Computed values

When cubic LuNaO2 (Fd-3m) is calculated with r2SCAN+rVV10, the V/N is 12.8 Å³/atom.

Measurements on CsGeI3 (R3m) find a volume of 42.79 Å³/atom (293 K, diffraction). We ran r2SCAN+rVV10 on rhombohedral cesium germanium triiodide and found that its V/N is 42.0 Å³/atom.

When V2OF5 (C2) is calculated with r2SCAN+U, the V/N is 12.4 Å³/atom.

We ran r²SCAN on tetragonal Bi5Ca4Na7 (I-4) and found that its V/N is 33.2 Å³/atom.

When orthorhombic CoFeLu (Imma) is calculated with r²SCAN, the V/N is 15.2 Å³/atom.

We ran GGA-PBE on hexagonal Fe3HfB2 (P6/mmm) (non-spin-polarized) and found that its V/N is 10.4 Å³/atom.

When monoclinic Cr2Cs2Cl5F (C2) is calculated with r2SCAN+U+rVV10, the V/N is 26.1 Å³/atom.

We ran r2SCAN+U on UIrO6 (R-3) and found that its V/N is 14.4 Å³/atom.

When TiAuIn (F-43m) is calculated with r²SCAN, the V/N is 20.7 Å³/atom.

When Cs2ReBr6 (Fm-3m) is calculated with r²SCAN, the V/N is 35.4 Å³/atom.

We ran r²SCAN on rhombohedral CoCaF6 (R-3) and found that its V/N is 13.1 Å³/atom.

We ran r2SCAN+rVV10 on orthorhombic TiBaRa2S5 (Fmmm) and found that its V/N is 28.6 Å³/atom.

When cubic ZnCo (Pm-3m) is calculated with r²SCAN, the V/N is 12.2 Å³/atom.

When monoclinic BeB2O4 (Cc) is calculated with r²SCAN, the V/N is 7.1 Å³/atom.

When MgBeAlB13 (C2/m) is calculated with r²SCAN, the V/N is 8.0 Å³/atom.

We ran r²SCAN on tetragonal U4BC4 (I4/mmm) and found that its V/N is 14.3 Å³/atom.

When rhombohedral CoZnSi2O6 (R3) is calculated with r2SCAN+U, the V/N is 15.8 Å³/atom.

We ran r²SCAN on orthorhombic CoScGe (Pnma) and found that its V/N is 15.2 Å³/atom.

When monoclinic Sr(OH)Cl·H2O (Cm) is calculated with r2SCAN+rVV10, the V/N is 14.3 Å³/atom.

When LiRuO2F2 (I41md) is calculated with r²SCAN, the V/N is 10.3 Å³/atom.

When trigonal Ni3V3Sb2Te (P3m1) is calculated with r²SCAN, the V/N is 17.1 Å³/atom.

When rhombohedral BeRb4P2 (R-3m) is calculated with r2SCAN+rVV10, the V/N is 35.4 Å³/atom.

We ran r2SCAN+U on KMo2F6 (I-4m2) and found that its V/N is 18.2 Å³/atom.

When CsTlHfO3 (Cmcm) is calculated with r²SCAN, the V/N is 22.1 Å³/atom.

We ran r²SCAN on rhombohedral Mo3Te3I (R-3) and found that its V/N is 27.2 Å³/atom.

When cubic PtTiSi (F-43m) is calculated with r²SCAN, the V/N is 16.8 Å³/atom.

When rhombohedral Sr2BN2H (R-3m) is calculated with r²SCAN, the V/N is 18.6 Å³/atom.

When monoclinic V2KH5 (C2/m) is calculated with r²SCAN, the V/N is 12.5 Å³/atom.

In the lab, TlBF4 (Pnma) shows a volume of 16.96 Å³/atom (diffraction). When TlBF4 (F-43m) is calculated with HSE, the V/N is 36.0 Å³/atom.

Measurements on BiTlCs2F6 (Fm-3m) find a volume of 23.01 Å³/atom (diffraction). When cubic BiTlCs2F6 (Fm-3m) is calculated with r2SCAN+rVV10, the V/N is 22.9 Å³/atom.

We ran GGA-PBE on orthorhombic PtNa2Sb2 (Cmcm) (non-spin-polarized) and found that its V/N is 26.9 Å³/atom.

When rhombohedral SnHf5C3S (R3m) is calculated with r²SCAN, the V/N is 15.4 Å³/atom.